Simulation summary

Y3ZnGa2 [I4/mmm], +3% biaxial strain in the (001) plane by DFT-r2SCAN => length of lattice vector a 5.186 Å, unit-cell parameter c 20.80 Å, calculated density 5.600 g/cm3, average nearest-neighbor distance 3.105 Å, distance from yttrium to the closest atom in its first coordination shell 3.103 Å, maximum first-shell Y–neighbour separation r_max 3.140 Å
RuCo3Ni3 [R3m], +0.75% biaxial strain in the (0001) plane by DFT-r2SCAN => length of lattice vector a 2.546 Å, unit-cell parameter c 42.64 Å, calculated density 9.448 g/cm3, average nearest-neighbor distance 2.477 Å, distance from nickel to the closest atom in its first coordination shell 2.464 Å, maximum first-shell Ni–neighbour separation r_max 2.546 Å
Cu5Ge [R32], +1.5% uniaxial strain along [11-20] by DFT-r2SCAN => length of lattice vector a 4.446 Å, unit-cell parameter c 12.54 Å, calculated density 8.958 g/cm3, average nearest-neighbor distance 2.550 Å, distance from copper to the closest atom in its first coordination shell 2.546 Å, maximum first-shell Cu–neighbour separation r_max 2.602 Å
CdPb₂SSe₂ [I4mm] by DFT-r2SCAN => length of lattice vector a 4.247 Å, unit-cell parameter c 17.70 Å, calculated density 7.459 g/cm3, average nearest-neighbor distance 2.796 Å, distance from lead to the closest atom in its first coordination shell 2.882 Å, maximum first-shell Pb–neighbour separation r_max 3.263 Å
Cu₄Zn₅ [I4/mmm], -1% (001) biaxial strain by DFT-r2SCAN => length of lattice vector a 8.066 Å, unit-cell parameter c 3.499 Å, calculated density 8.478 g/cm3, average nearest-neighbor distance 2.563 Å, distance from zinc to the closest atom in its first coordination shell 2.559 Å, maximum first-shell Zn–neighbour separation r_max 2.783 Å
F₃In [R3̄c], +0.75% (0001) biaxial strain by DFT-PBEsol (remark: doubtful) => length of lattice vector a 5.385 Å, unit-cell parameter c 14.49 Å; vs lab value: unstrained F3In (R-3c): a = 5.41, c = 14.377 Å (diffraction)
Ag₇Al₂ [P3̄m1] by DFT-r2SCAN => length of lattice vector a 4.574 Å, unit-cell parameter c 8.338 Å, calculated density 8.895 g/cm3, average nearest-neighbor distance 2.739 Å
Al₁₀MgO₁₆ [R3m], +1.6% [11̄00] uniaxial strain by DFT-HSE06 => length of lattice vector a 5.716 Å, unit-cell parameter c 27.03 Å, calculated density 3.622 g/cm3, average nearest-neighbor distance 1.817 Å, distance from aluminum to the closest atom in its first coordination shell 1.749 Å, maximum first-shell Al–neighbour separation r_max 2.046 Å
AuV₂ [C2/m], +1% (100) biaxial strain by DFT-r2SCAN => length of lattice vector a 9.277 Å, unit-cell parameter b 3.203 Å, unit-cell parameter c 6.258 Å, calculated density 11.22 g/cm3, average nearest-neighbor distance 2.563 Å, distance from vanadium to the closest atom in its first coordination shell 2.477 Å
Mg₃Pb₃SSe₅ [P3m1] by DFT-HSE06 => length of lattice vector a 4.064 Å, unit-cell parameter c 20.36 Å, calculated density 6.395 g/cm3, average nearest-neighbor distance 2.842 Å, distance from lead to the closest atom in its first coordination shell 2.987 Å, maximum first-shell Pb–neighbour separation r_max 3.067 Å
GaNiPdSiSr [Pma2] by DFT-r2SCAN => length of lattice vector a 5.977 Å, unit-cell parameter b 9.940 Å, unit-cell parameter c 6.040 Å, calculated density 6.489 g/cm3, average nearest-neighbor distance 2.566 Å
Mg₄SSe₂Te [Pmm2], P = 2 GPa by DFT-r2SCAN => length of lattice vector a 4.193 Å, unit-cell parameter b 8.443 Å, unit-cell parameter c 5.844 Å, calculated density 3.330 g/cm3, average nearest-neighbor distance 2.512 Å, average nearest-neighbor distance at the 4-coordinate Mg site 2.567 Å
BaH₄O₄P₂ [Ccce], -0.5% [001] uniaxial strain by r2SCAN+D3(BJ) => length of lattice vector a 6.261 Å, unit-cell parameter b 14.92 Å, unit-cell parameter c 6.087 Å, calculated density 3.123 g/cm3, average nearest-neighbor distance 1.566 Å, distance from phosphorus to the closest atom in its first coordination shell 1.403 Å; vs lab value: BaH4O4P2 (Ccce): a = 6.239, b = 15.584, c = 6.173 Å (296 K, diffraction, on the paper's own axes); unstrained BaH4O4P2 (phase not stated): density 2.9 g/cm³ (powder)
Co [Fm3̄m] by DFT-PBEsol => length of lattice vector a 3.463 Å, calculated density 9.425 g/cm3, average nearest-neighbor distance 2.449 Å; vs lab value: a = 3.552 Å (fcc, 298 K, metastable phase), density 8.8 g/cm³ (fcc, 298 K)
Co₂Fe₂Mn₃ [Fmmm] by DFT-r2SCAN => length of lattice vector a 2.981 Å, unit-cell parameter b 4.183 Å, unit-cell parameter c 28.72 Å, calculated density 7.316 g/cm3, average nearest-neighbor distance 2.460 Å, distance from cobalt to the closest atom in its first coordination shell 2.410 Å
BaGe₇P₁₂ [R3̄], +1% (0001) biaxial strain by DFT-r2SCAN => length of lattice vector a 12.85 Å, unit-cell parameter c 9.294 Å, calculated density 3.816 g/cm3, average nearest-neighbor distance 2.312 Å, distance from germanium to the closest atom in its first coordination shell 2.308 Å, maximum first-shell Ge–neighbour separation r_max 2.571 Å; vs lab value: unstrained BaGe7P12 (R-3): a = 12.631 Å (powder X-ray diffraction)